First-principles data

Formula & Space group & Case & Functional & Remark & Result & measured \\
\hline
Al₃GaTe₄ & No. 221 & - & HSE06 & - & formation energy -0.3 eV/atom & - \\
Mg₃AlGaO₆ & No. 160 & - & LDA & - & computed minimum direct energy gap 3.242 eV & - \\
TaIrSi & No. 216 & -2.25% biaxial strain in the (001) plane & PET-MAD-S 1.6 (machine-learned potential) & - & directionally averaged lattice thermal conductivity κL at 300 K 53.13 W/m·K; phonon thermal conductivity perpendicular to the c-axis at 300 K 51.73 W/m·K; lattice thermal conductivity κL along c at 300 K 55.94 W/m·K; mean phonon thermal conductivity κph at 300 K, excluding phonon-isotope scattering 53.77 W/m·K & - \\
LaBiO₄ & No. 15 & - & MVS & doubtful & directionally averaged hole effective mass (harmonic mean) 2.284 m0 & - \\
PtRh₂Cd & No. 65 & - & r²SCAN & - & min. optical phonon freq. at Γ (imag. as negative) 62.40 cm-1 & - \\
Rb₂AuBr & No. 166 & on the lattice of Rb2AuCl & PBEsol & - & static relative permittivity 5 & - \\
TaNbSi & Fmmm & - & PBEsol & - & electrical resistivity at 300 K 39 uOhm cm & - \\
Nb4Co4Ga2BiSb & I-4 & - & MACE-MPA-0 (machine-learned potential) & - & formation energy -0.2 eV/atom & - \\
NiAuBi3 & P21/m & +6.75% shear strain between [010] and [001] & PBEsol & - & min. optical phonon freq. at Γ (imag. as negative) 29.49 cm-1 & - \\
Zr2PdIn & P4/mmm & - & HSE06 & - & density of states within about 0.2 eV of the Fermi energy 0.629 states/eV per atom; mean carrier speed at the Fermi energy 4.431 10⁵ m/s & - \\
Ba₂OsBiO₆ & No. 148 & - & LDA & not the ground state; doubtful: the gap is so narrow that the bands may be crossed or inverted & computed E_gap 0.0 eV & - \\
Au₃TaSSe₃ & No. 160 & - & LDA & - & computed minimum direct energy gap 0.773 eV & - \\
Sb₂S₂Se & No. 166 & - & HSE06+D3(BJ) & - & computed E_gap 0.7 eV & Sb2S2Se (alloy, Pnma): band gap 1.42 eV (film, optical transmission) \\
Zr₄TiVN₆ & No. 156 & - & r²SCAN-L & - & density of states within about 0.4 eV of the Fermi energy 0.470 states/eV per atom & - \\
RbLiI₂O₆ & No. 6 & - & HSE12s & without LO-TO splitting & ω_max(Γ) 882 cm-1 & - \\
SrPbTi₂O₆ & No. 25 & - & LAK & - & computed E_gap 2.8 eV & Pb0.5Sr0.5TiO3 (alloy): optical gap 3.55 eV (film) \\
Nb₃W₃Mo₃Mn₂Fe & No. 44 & - & SevenNet-0 (machine-learned potential) & - & Hill shear modulus 38.82 GPa; E_VRH 110.1 GPa; maximum phonon frequency at Γ (simulation cell) 227.3 cm-1; NbWMoMn–NbWMoFe mixing energy (F4̄3m endmembers as reference) -9.007 meV atom⁻¹; polycrystalline Poisson's ratio ν (Hill average) 0.418; longitudinal sound velocity vl (polycrystalline) 4.871 km s⁻¹ & - \\
NaAlS₂ & No. 166 & on the lattice of AgAlS2 & HSE06 & - & computed minimum direct energy gap 2.726 eV & - \\
Ti₂AuC MAX phase & - & - & PBEsol & - & elastic stiffness constant C33 334.0 GPa; elastic stiffness constant C44 62.58 GPa; polycrystalline Poisson's ratio ν (Hill average) 0.326; longitudinal sound velocity vl (polycrystalline) 5.357 km s⁻¹; vt (polycrystal) 2.724 km s⁻¹; Debye temperature (elastic) 381.7 K & - \\
PtAl4 & R-3m & - & HSE06 & - & atomic volume 16 Å^3/atom & - \\
BaAg₂SnS₄ & No. 23 & - & PBEsol & without LO-TO splitting & ω_max(Γ) 341 cm-1 & - \\
silver metaborate & No. 12 & - & HSE06 & - & computed E_gap 3.3 eV & - \\
KAgZnS₂ & No. 13 & - & r²SCAN & - & formation energy -0.9 eV/atom & - \\
Mg2RuCd & Imm2 & - & r²SCAN & - & D_calc 6.334 g/cm³; average nearest-neighbour interatomic distance 2.783 Å; lattice constant a 3.600 Å; unit cell dimension b 4.260 Å; c 8.961 Å; average of the 14 shortest interatomic distances from the Cd site 3.017 Å & - \\